Computed values

| Compound | Space group | Case | Functional | Remark | Result | measured |
|---|---|---|---|---|---|---|
| K3RbBeAs2 | R3m | - | DFT-PBEsol | - | Voigt–Reuss–Hill shear modulus 8.04 GPa; E_VRH 20.75 GPa; single-crystal elastic constant C11 29.89 GPa; single-crystal elastic constant C12 10.89 GPa; single-crystal elastic constant C13 6.32 GPa | - |
| ZnGa2Se2S2 | C2 | - | DFT-HSE06 | - | cell volume per atom 22.7 Å³ per atom | - |
| HgZn3S2Se2 | Pm | - | SOGGA | doubtful | average high-frequency dielectric constant 7.716; zero-frequency electronic refractive index (directional average) 2.778 | - |
| Ti3SnO8 | C222 | - | rigid-ion Morse (force field) | - | mixing energy relative to TiO2 and SnO2 in the I41/amd structure 5.001 meV per atom | - |
| scheelite-type PbWO4 | I41/a | - | PET-OMat-S (machine-learned potential) | without LO-TO splitting | highest Γ-point phonon frequency 852 cm⁻¹ | highest zone-centre phonon = 906 cm⁻¹ (scheelite, 300 K, Raman scattering) |
| L10 NiFe | - | uniaxially strained by -3% along [100] | TPSS | - | cell volume per atom 10.8 Å³ per atom | unstrained NiFe (P4/mmm): volume = 11.49 Å³/atom (diffraction) |
| As2SnSe5 | P1 | on the lattice of Sb2SnSe5 | r²SCAN+D3(BJ) | - | min. optical phonon freq. at Γ (imag. as negative) 33.97 cm⁻¹ | - |
| Li3YAs2 | P-3m1 | - | DFT-PBEsol | doubtful: the gap is so narrow that the bands may be crossed or inverted | calculated band gap 0.02 eV | - |
| AuAs | Cmcm | - | PET-OMAD-S (machine-learned potential) | - | min. optical phonon freq. at Γ (imag. as negative) 62.57 cm⁻¹ | - |
| NaCaCO3F | P-6m2 | - | rSCAN | - | calculated band gap 4.42 eV | - |
| GaAl3As3Sb | P3m1 | biaxial ε∥ = -2.4%, (0001) plane | PET-MAD-S 1.6 (machine-learned potential) | without LO-TO splitting | highest Γ-point phonon frequency 384 cm⁻¹ | - |
| Hg2SnGeP4 | I-4 | - | PET-MAD-S 1.6 (machine-learned potential) | - | Voigt–Reuss–Hill shear modulus 31.42 GPa; E_VRH 81.52 GPa; single-crystal elastic constant C11 94.51 GPa; single-crystal elastic constant C12 54.41 GPa; single-crystal elastic constant C13 53.85 GPa; single-crystal elastic constant C33 90.36 GPa | - |